Calculated properties

Within MACE-MPA-0 (machine-learned potential), FeCo [Pm-3m] (on the lattice of BeCo) is found to have a Hill-averaged shear modulus GH of 179.4 GPa, an E_VRH of 468.2 GPa, a C11 of 468.2 GPa, a C12 of 365.2 GPa, a C44 of 385.0 GPa and an isotropic Poisson ratio (VRH) of 0.305. face-centered cubic elemental rhodium was studied in SevenNet-l3i5 (machine-learned potential), where its Hill-averaged shear modulus GH equals 102.1 GPa, its E_VRH equals 271.8 GPa, its C11 equals 347.2 GPa, its C12 equals 229.5 GPa, its C44 equals 147.6 GPa and its isotropic Poisson ratio (VRH) equals 0.331. In the lab, it shows a shear modulus of 148.9 GPa (polycrystal, 293 K), a Young's modulus of 386 GPa (fcc), a C11 of 412.6 GPa (single crystal, 300 K), a C12 of 193.5 GPa (single crystal, 300 K), a C44 of 184 GPa (single crystal) and a Poisson's ratio of 0.27. TlAlPAs [R3m] was studied in PET-OMat-S (machine-learned potential), where its Hill-averaged shear modulus GH equals 27.57 GPa, its E_VRH equals 70.99 GPa, its C11 equals 94.65 GPa, its C12 equals 36.75 GPa, its C13 equals 31.56 GPa and its C33 equals 112.8 GPa. Within SevenNet-l3i5 (machine-learned potential), Li2CaMn3O8 (lithium calcium manganese oxide) [R-3m] is found to have a Hill-averaged shear modulus GH of 42.13 GPa, an E_VRH of 107.4 GPa, a C11 of 202.6 GPa, a C12 of 81.48 GPa, a C13 of 27.62 GPa and a C33 of 101.4 GPa. Within MACE-MPA-0 (machine-learned potential), SrAg2ZrSn2 intermetallic [R3m] is found to have a Hill-averaged shear modulus GH of 22.18 GPa, an E_VRH of 59.68 GPa, a C11 of 93.87 GPa, a C12 of 49.80 GPa, a C13 of 47.99 GPa and a C33 of 99.03 GPa. CsCl-type HfCo was studied in PET-OMat-S (machine-learned potential), where its Hill-averaged shear modulus GH equals 61.20 GPa, its E_VRH equals 160.7 GPa, its C11 equals 232.7 GPa, its C12 equals 98.16 GPa, its C44 equals 57.47 GPa and its isotropic Poisson ratio (VRH) equals 0.313. Cu7Zn intermetallic [P2/m] was studied in PET-OMAD-S (machine-learned potential), where its Hill-averaged shear modulus GH equals 50.53 GPa and its E_VRH equals 135.8 GPa. IrCo2NiSi8 [R3m] was studied in SevenNet-l3i5 (machine-learned potential), where its Hill-averaged shear modulus GH equals 24.79 GPa, its E_VRH equals 70.76 GPa, its C11 equals 196.5 GPa, its C12 equals 136.9 GPa, its C13 equals 145.6 GPa and its C33 equals 222.2 GPa. Within GGA-PBE, Pb4S2SeTe [Cmmm] is found to have a Hill-averaged shear modulus GH of 28.14 GPa, an E_VRH of 70.39 GPa, an isotropic Poisson ratio (VRH) of 0.251, a longitudinal wave velocity of the polycrystalline aggregate of 3.357 km/s, a polycrystalline transverse sound velocity of 1.936 km/s and a Debye temperature from elastic constants of 205.1 K. Within GGA-PBEsol, ZnSO4 (zinc(II) sulfate) [F-43m] is found to have a Hill-averaged shear modulus GH of 8.30 GPa, an E_VRH of 24.06 GPa, a C11 of 83.80 GPa, a C12 of 75.65 GPa and a C44 of 13.31 GPa. Within PET-MAD-S 1.6 (machine-learned potential), Sn2Ge3Si3 [Cm] is found to have a Hill-averaged shear modulus GH of 37.07 GPa and an E_VRH of 93.02 GPa. rocksalt lanthanum mononitride was studied in GGA-PBEsol, where its Hill-averaged shear modulus GH equals 69.24 GPa, its E_VRH equals 176.2 GPa, its C11 equals 219.9 GPa, its C12 equals 84.01 GPa, its C44 equals 70.10 GPa and its isotropic Poisson ratio (VRH) equals 0.273. Within PBE+D3, Ga2SeS [P-6m2] is found to have a Hill-averaged shear modulus GH of 23.14 GPa, an E_VRH of 57.25 GPa, a C11 of 99.53 GPa, a C12 of 25.63 GPa and a C13 of 9.98 GPa. HfSnSi2O8 [I-4m2] was studied in MACE-MPA-0 (machine-learned potential), where its Hill-averaged shear modulus GH equals 90.90 GPa, its E_VRH equals 237.6 GPa, its C11 equals 361.5 GPa, its C12 equals 69.30 GPa, its C13 equals 143.5 GPa and its C33 equals 444.5 GPa. Ag2ZnSnS4 (AZTS) [I-4] was studied in GGA-PBEsol, where its Hill-averaged shear modulus GH equals 18.61 GPa, its E_VRH equals 51.06 GPa, its E − E(Pmn21) equals -11.06 meV/atom, its isotropic Poisson ratio (VRH) equals 0.372 and its longitudinal wave velocity of the polycrystalline aggregate equals 4.304 km/s. AgLuS2 (silver lutetium sulfide) [R-3m] was studied in PET-MAD-S 1.6 (machine-learned potential), where its Hill-averaged shear modulus GH equals 15.78 GPa, its E_VRH equals 44.58 GPa, its C11 equals 141.1 GPa, its C12 equals 63.34 GPa, its C13 equals 65.62 GPa and its C33 equals 102.5 GPa. zincblende gallium mononitride was studied in GGA-PBEsol, where its Hill-averaged shear modulus GH equals 105.2 GPa, its E_VRH equals 265.9 GPa, its C11 equals 269.8 GPa, its C12 equals 146.8 GPa and its C44 equals 150.6 GPa. When it is measured, the C11 is 285 GPa (4.7 K, picosecond acoustics). When GaN (F-43m) is measured, the Young's modulus is 293 GPa (film, Berkovich nanoindentation), the C12 is 149 GPa (film, 515 nm, 295 K, surface Brillouin scattering) and the C44 is 157.7 GPa (film, 515 nm, 295 K, surface Brillouin scattering). When GaN (wurtzite, P63mc) is measured, the shear modulus is 121 GPa (single crystal, indentation). Within PET-OMat-S (machine-learned potential), AlHf2NbO8 (aluminum hafnium niobium oxide) [Cmm2] is found to have a Hill-averaged shear modulus GH of 102.4 GPa, an E_VRH of 262.0 GPa, an isotropic Poisson ratio (VRH) of 0.280, a longitudinal wave velocity of the polycrystalline aggregate of 6.847 km/s, a polycrystalline transverse sound velocity of 3.787 km/s and a Debye temperature from elastic constants of 552.9 K. Within MACE-MPA-0 (machine-learned potential), SrZrRu2Si2 (strontium zirconium ruthenium silicide) [P4mm] is found to have a Hill-averaged shear modulus GH of 46.12 GPa, an E_VRH of 118.7 GPa, a C11 of 179.0 GPa, a C12 of 78.84 GPa, a C13 of 64.98 GPa and a C33 of 102.2 GPa. Within GGA-PBEsol, rock-salt ZrN [Fm-3m] (remark: doubtful) is found to have a Hill-averaged shear modulus GH of 161.9 GPa, a C11 of 589.5 GPa, an isotropic Poisson ratio (VRH) of 0.250, a longitudinal wave velocity of the polycrystalline aggregate of 8.104 km/s, a polycrystalline transverse sound velocity of 4.679 km/s and a Debye temperature from elastic constants of 679.1 K. Experimentally, it has a shear modulus of 153 GPa (rock salt, average shear modulus), a C11 of 471 GPa (295 K, neutron scattering), a Poisson's ratio of 0.25 and a Debye temperature of 515 K (B1, calorimetric, computed per mole of metal atoms only, low-temperature specific heat). Fe3Co2Mn intermetallic [P4/mmm] was studied in PET-OMat-S (machine-learned potential), where its Hill-averaged shear modulus GH equals 86.02 GPa, its E_VRH equals 224.6 GPa, its C11 equals 265.0 GPa, its C12 equals 164.9 GPa, its C13 equals 153.4 GPa and its C33 equals 261.2 GPa. SiC [I212121] was studied in GFN1-xTB (tight binding), where its Hill-averaged shear modulus GH equals 85.54 GPa, its E_VRH equals 224.3 GPa, its isotropic Poisson ratio (VRH) equals 0.311, its theoretical Vickers hardness (Hv, empirical model) equals 12.92 GPa, its longitudinal wave velocity of the polycrystalline aggregate equals 10.40 km/s and its polycrystalline transverse sound velocity equals 5.450 km/s. In experiments on SiC (phase not stated), the shear modulus is 186 GPa, the Young's modulus is 400 GPa (fiber), the Knoop hardness is 2600 kgf/mm² (500 g load), the longitudinal speed of sound is 12000 m/s (ceramic, sintered, typical value) and the transverse speed of sound is 7.27 km/s (approximate). In experiments on SiC (α, P63mc), the Poisson's ratio is 0.19 (ceramic). PtCuAl [P3m1] was studied in MACE-MPA-0 (machine-learned potential), where its Hill-averaged shear modulus GH equals 48.42 GPa, its E_VRH equals 130.9 GPa, its C11 equals 197.9 GPa, its C12 equals 111.9 GPa, its C13 equals 113.2 GPa and its C33 equals 271.1 GPa. LuBiAl2O6 (lutetium bismuth aluminum oxide) [P4/mmm] was studied in MACE-MPA-0 (machine-learned potential), where its Hill-averaged shear modulus GH equals 116.0 GPa, its E_VRH equals 289.0 GPa, its C11 equals 312.3 GPa, its C12 equals 127.7 GPa, its C13 equals 123.8 GPa and its C33 equals 330.9 GPa. Within rev-vdW-DF2, SnBrI [P3m1] is found to have a Hill-averaged shear modulus GH of 7.52 GPa, an E_VRH of 19.38 GPa, a C11 of 30.73 GPa, a C12 of 9.97 GPa and a C13 of 10.14 GPa. SnS2 [I-42d] was studied in PET-OMAD-S+D3(BJ) (machine-learned potential), where its Hill-averaged shear modulus GH equals 13.92 GPa, its E_VRH equals 35.04 GPa and its E − E(Fd-3m) equals 152.9 meV/atom. Ge3C [P-6m2] was studied in GFN1-xTB (tight binding), where its Hill-averaged shear modulus GH equals 18.58 GPa, its E_VRH equals 51.47 GPa, its C11 equals 82.54 GPa, its C12 equals 67.79 GPa, its C13 equals 51.17 GPa and its C33 equals 197.5 GPa. Within MACE-MPA-0 (machine-learned potential), Fe2CoCu [Cmmm] is found to have a Hill-averaged shear modulus GH of 62.19 GPa, an E_VRH of 165.3 GPa, an isotropic Poisson ratio (VRH) of 0.329, a longitudinal wave velocity of the polycrystalline aggregate of 5.416 km/s, a polycrystalline transverse sound velocity of 2.735 km/s and a Debye temperature from elastic constants of 402.2 K. Na2Zn [I4/mcm] was studied in MACE-MPA-0 (machine-learned potential) (remark: doubtful: it relaxed to a cell whose proportions differ from the given one's by over 8%), where its Hill-averaged shear modulus GH equals 7.33 GPa, its E_VRH equals 18.72 GPa, its C11 equals 19.23 GPa, its C12 equals 12.01 GPa, its C13 equals 8.93 GPa and its C33 equals 27.98 GPa. CaTiO3 [Pm-3m] (on the lattice of SrTiO3) was studied in GGA-PBEsol, where its Hill-averaged shear modulus GH equals 99.77 GPa, its E_VRH equals 247.5 GPa, its C11 equals 306.1 GPa, its C12 equals 85.33 GPa and its C44 equals 93.25 GPa. Measurements on CaTiO3 (perovskite, Pnma) find a shear modulus of 104 GPa (isotropic aggregate value). Within PET-OMat-S (machine-learned potential), Ga2AlPSb2 [P3m1] is found to have a Hill-averaged shear modulus GH of 30.32 GPa, an E_VRH of 76.11 GPa, a C11 of 95.02 GPa, a C12 of 32.32 GPa, a C13 of 25.53 GPa and a C33 of 109.8 GPa. 2H-copper scandium oxide was studied in MACE-MPA-0 (machine-learned potential), where its Hill-averaged shear modulus GH equals 40.78 GPa, its E_VRH equals 111.5 GPa, its C11 equals 212.1 GPa, its C12 equals 73.63 GPa, its C13 equals 95.66 GPa and its C33 equals 334.2 GPa.